Calculated properties

[DFT (PBE)] Fe2Cr2C (space group P4/mmm), ε_[001] = +1%, uniaxial (remark: doubtful): volume per atom = 10.5 Å³/atom
[DFT (PBEsol)] Ru2WTa (space group Pmmm): volume per atom = 15.0 Å³/atom
[DFT (r2SCAN)] TaRb3O8 (space group I-42m): volume per atom = 16.7 Å³/atom; vs experiment: volume 16.76 Å³/atom (diffraction)
[PET-OMat-S (machine-learned potential)] Cu5Ca (space group P6/mmm), biaxial ε_∥ = +1%, (11-20) plane: volume per atom = 15.3 Å³/atom
[DFT (PBEsol)] Nb2TaK3O9 (space group Amm2), biaxial ε_∥ = +3%, (100) plane: volume per atom = 13.3 Å³/atom
[RPBE+D3] epsilon-InSe (space group P-6m2), biaxial ε_∥ = -0.8%, (0001) plane: volume per atom = 30.0 Å³/atom
[GFN1-xTB (tight binding)] Cu (space group Fm-3m), at 4 GPa: volume per atom = 13.3 Å³/atom; vs experiment: Cu (Fm-3m) at ambient pressure: volume 11.50 Å³/atom (diffraction)
[MACE-MPA-0 (machine-learned potential)] Hf3TiCN3 (space group I4mm): volume per atom = 11.3 Å³/atom